| compound | space group | system | method | remark | computed band gap [eV] | expt. |
|---|---|---|---|---|---|---|
| As5Ga5InSb | P3m1, no. 156 | - | DFT-HSE06 | - | 0.25 | - |
| wolframite-type MoNiO4 | - | -1% (010) biaxial strain | DFT-HSE06 | not the ground state | 3.10 | unstrained MoNiO4 (P2/c): band gap = 1.7 eV (polycrystal, 295 K, optical reflectance edge) |
| B2 PdAl | Pm-3m | - | HISS | - | 0.00 | - |
| AsB4P2Sb | R3m, no. 160 | at 12 GPa | DFT-HSE06 | - | 0.71 | - |
| InN3ScY | P3m1, no. 156 | -3% (0001) biaxial strain, out-of-plane dimension fixed | DD-RSH-CAM | - | 2.11 | - |
| AlNbRu2 | Fm-3m, no. 225 | uniaxial strain ε = -0.8% along [001] | rMS-RPBEl | - | 0.00 | - |
| As2La3P | P-3m1, no. 164 | - | HSEsol | - | 0.00 | - |
| wurtzite CdSe | P6_3mc, no. 186 | - | GW (G0W0 from PBE) | - | 1.31 | band gap = 1.8 eV (hexagonal) |
| AsCaClMg3Se2 | Immm, no. 71 | - | DFT-PBEsol | - | 0.87 | - |
| Zr3Co6Al2In | Immm | - | DFT-HSE06 | - | 0.00 | - |
| GeTi3 | Pm-3m, no. 221 | - | DFT-r2SCAN | - | 0.00 | - |
| Al2IrPt2 | P-3m1, no. 164 | at 10 GPa | DFT-r2SCAN | - | 0.00 | - |
| CaSc2ZrO6 | R3 | at 7.5 GPa | HSE03 | - | 5.94 | - |
| K2Sn2Se5S | P1 | - | rev-vdW-DF2 | - | 1.01 | - |
| BGa2N2P | Imm2, no. 44 | - | SCAN+rVV10 | - | 1.61 | - |
| Cd3Se3TeZn | Cm, no. 8 | - | DFT-PBEsol | - | 0.39 | - |